First-principles data

PET-OMAD-S (machine-learned potential) predicts that LaTiP2 [R-3m] has a cell volume per atom of 19.8 Å³ per atom.
TM gives K3Sc3Se2STe3 [Cm] a cell volume per atom of 28.0 Å³ per atom.
PBEsol gives TiAu4 [I4/m] a min. optical phonon freq. at Γ (imag. as negative) of 72.37 cm-1.
PBEsol predicts that Mg2NaAlTe4 [I-42m] has a bulk modulus B of 31 GPa.
LDA gives As2OSe2 [C2/m] (remark: without LO-TO splitting) a highest Γ-point phonon frequency of 632 cm-1.
MACE-MPA-0 (machine-learned potential) gives Ca6HfO8 [Fm-3m] a cell volume per atom of 14.8 Å³ per atom.
r2SCAN predicts that SnWO5 [Amm2] (using the IrWO5 cell parameters) has a nearest-neighbor distance averaged over all atoms of 1.866 Å and an average distance from the Sn site to its 6 nearest neighbors of 2.004 Å.
MACE-MPA-0 (machine-learned potential) predicts that Ca2MgN2 [C2/m] (using the Ca2MnN2 cell parameters) (remark: without LO-TO splitting) has a highest Γ-point phonon frequency of 700 cm-1.
PBEsol predicts that Pd3Al [I4/mmm] has a product of resistivity and electron mean free path, averaged over directions of 10.70 10⁻¹⁶ Ω m², a ρλ figure of merit for basal-plane transport of 13.03 10⁻¹⁶ Ω m², a c-axis resistivity–mean free path product of 7.881 10⁻¹⁶ Ω m² and a Poisson's ratio (Hill) of 0.386.
PET-MAD-S 1.6+D3(BJ) (machine-learned potential) gives In7P2Sb5 [R3m] a cell volume per atom of 31.7 Å³ per atom.
PBEsol predicts that Hf2ZrSe5S [Cm] has a hole effective mass (harmonic mean over directions) of 0.367 m_e, a Hill-averaged shear modulus GH of 32.67 GPa, a Hill Young's modulus EH of 79.55 GPa, a highest phonon frequency at q = 0 for the cell used in the calculation of 329.9 cm-1, an enthalpy of mixing ΔH_mix from the Cm end members Hf2ZrS6 and Hf2ZrSe6 of 1.031 meV per atom and a Poisson's ratio (Hill) of 0.218.
Experimentally, Cu2MnSnS4 (I-42m) has a saturation moment per atom of 0.5875 μB (in a saturating field, 1.4 K, vibrating-sample magnetometry). r2SCAN predicts that stannite Cu2MnSnS4 [I-42m] has a net spin moment of 0.62 μB/atom.
PBEsol gives ordered AlAgSe1.5S0.5 [Cm] (at p = 2 GPa) a min. optical phonon freq. at Γ (imag. as negative) of 30.64 cm-1.
PBEsol gives TiNi4Cu [F-43m] (using the ScNi4Cu cell parameters) (remark: without LO-TO splitting) a highest Γ-point phonon frequency of 413 cm-1.
WC gives Ti3Pd5 [P4/mmm] (biaxially strained by +1.5% in the (001) plane) a mean density of states in a window of roughly ±0.2 eV centred on EF of 0.667 states/eV per atom.
r2SCAN gives Ga2TeSe2 [Cm] (remark: doubtful: it includes the strain energy of another functional's geometry) an enthalpy of mixing ΔH_mix from the C2/m end members Ga2Se3 and Ga2Te3 of 17.28 meV per atom.
SevenNet-0 (machine-learned potential) predicts that Ta2WCo [Fm-3m] (using the Ta2WRu cell parameters) has a min. optical phonon freq. at Γ (imag. as negative) of -51.49 cm-1.
PBEsol predicts that Ba2TlTaO6 [Fm-3m] (uniaxial [001] strain of +0.8%) has a cell volume per atom of 14.8 Å³ per atom.
As measured, unstrained MgGeO3 (R-3) has a highest zone-centre phonon of 722 cm⁻¹ (powder, Raman and infrared spectroscopy). PBEsol gives ilmenite-type MgGeO3 [R-3] ((10-10) in-plane biaxial strain of +3%, no out-of-plane cell relaxation) (remark: without LO-TO splitting) a highest Γ-point phonon frequency of 646 cm-1.
PET-MAD-S 1.6 (machine-learned potential) predicts that SrLa3Al8 [P3m1] has a bulk modulus B of 52 GPa.
PET-MAD-S 1.6 (machine-learned potential) predicts that CuGaSSe [I212121] has a cell volume per atom of 20.2 Å³ per atom.
SCAN+rVV10 gives Li2Ba2BiAs [P-6m2] a cell volume per atom of 29.8 Å³ per atom.
TASK predicts that YCuS2 [P3m1] has a hole effective mass (harmonic mean over directions) of 0.778 m_e.
PBEsol predicts that Nb4Rh4SbP3 [P-43m] has a cell volume per atom of 17.1 Å³ per atom.